1. Li₂Sn(BO₃)₂ [P3̄]: r2SCAN+rVV10 first-neighbor distance r(B–O) 1.37 angstrom, first-neighbor distance r(Li–O) 1.90 angstrom, first-neighbor distance r(Sn–O) 2.06 angstrom
2. Ti2OsPtSb2 [I-42d]: r²SCAN ab-plane effective electron mass 0.82 m0, electron mass parallel to the c-axis 0.79 m0
3. CrSe₃ [P2₁/m]: r2SCAN+rVV10 nearest-neighbour spacing d(Se–Se) 2.31 angstrom, first-neighbor distance r(Cr–Se) 2.50 angstrom
4. Ti6IrGa [Pm-3]: r²SCAN μ_0M_s 0.33 T, degree of spin polarisation at the Fermi energy -16 %
5. Bi2MgTiO6 [P4mm]: HSE calculated E_g^dir 3.39 eV, calculated band gap with SOC 2.02 eV, calculated smallest same-k valence-to-conduction gap with SOC 2.93 eV
6. Eu₅In₂Sb₆ [Pbam]: r2SCAN+rVV10 enthalpy of formation -1.00 eV atom⁻¹
7. RbOsCl6 [R-3m]: r2SCAN+rVV10 shifted to the HSE06 gap index of refraction at 589 nm for light polarized perpendicular to the c-axis 2.60, index of refraction for c-polarized light (589 nm) 2.45
8. Y₂Ni₂Ga [C2/c]: r²SCAN reflectivity (450 nm) 53 %, reflectivity (550 nm) 54 %, reflectivity (633 nm) 57 %, reflectivity (650 nm) 58 %
9. Sc₂Pd₈Au [C2/m]: r²SCAN avg. Bader charge (Sc) 1.63 e, avg. Bader charge (Pd) -0.38 e, avg. Bader charge (Au) -0.22 e
10. Ca₂PtCu₃Al₄ [P4̄m2]: r²SCAN enthalpy of formation -0.47 eV atom⁻¹
11. CaYCuS₃ [Pnma]: r²SCAN electric field gradient V_zz at Ca 2.17 ×10²¹ V/m², Ca-site field-gradient asymmetry parameter 0.42, magnitude of the Ca quadrupole coupling constant 2.14 MHz, highest-frequency Ca NQR line 0.450 MHz, electric field gradient V_zz at Y 0.38 ×10²¹ V/m², Y-site field-gradient asymmetry parameter 0.73
12. Sn₃Se₄ [C2/m]: r2SCAN+rVV10 DOS(E_F) 0.37 per eV per atom
13. C₁₀H₁₁NO₂S [P1̄]: r2SCAN+rVV10 number of 2p electrons per nitrogen atom in filled states 2.9, band center ε_2p − E_VBM of occupied N states -4.19 eV, number of 3p electrons per sulfur atom in filled states 3.9, band center ε_3p − E_VBM of occupied S states -2.55 eV
14. KCaAlTe3 [Cmcm]: r2SCAN+rVV10 shifted to the HSE06 gap n_a(589 nm) 2.55, n_b(589 nm) 2.49, index of refraction for c-polarized light (589 nm) 2.56
15. Cs2MgGeBr6 [Fm-3m]: HSE calculated E_g 3.12 eV
16. Rb₂PuCl₅ [Pnma]: r2SCAN+U mean atomic volume 30.2 Å³ per atom; vs experiment: volume = 29.81 Å³/atom (diffraction)
17. La₃GaSi₂ [Pnma]: r²SCAN mean atomic volume 26.9 Å³ per atom
18. FeCo₄Pt₃ [Immm]: r²SCAN average volume of iron atoms by Bader partitioning 9.7 Å³, average volume of cobalt atoms by Bader partitioning 10.4 Å³, average volume of platinum atoms by Bader partitioning 17.2 Å³
19. RbKRuF₆ [P312]: r2SCAN shifted to the HSE06 gap index of refraction at 589 nm for light polarized perpendicular to the c-axis 1.48, index of refraction for c-polarized light (589 nm) 1.46
20. Sr₂Pd₆Si [R3̄m]: r²SCAN resistivity–mean free path product along the worst axis 28.8 ×10⁻¹⁶ Ω m²
21. Ba₂Au₂SnP [P6̄m2]: r²SCAN CIELAB lightness 70, a* value 3, color parameter b* 4, CIE 1976 a,b chroma 5
22. Rh₄Cu₃Sb [I4/mmm]: r²SCAN CIELAB lightness 80, a* value -1, color parameter b* 3, CIE 1976 a,b chroma 3
23. Mn2RhIr6 [C2/m]: r²SCAN nearest-neighbour spacing d(Ir–Ir) 2.64 angstrom, first-neighbor distance r(Mn–Rh) 2.68 angstrom
24. Na₂Dy₂B₂TeO₁₀ [P2₁/c]: r²SCAN electron band mass 0.71 m0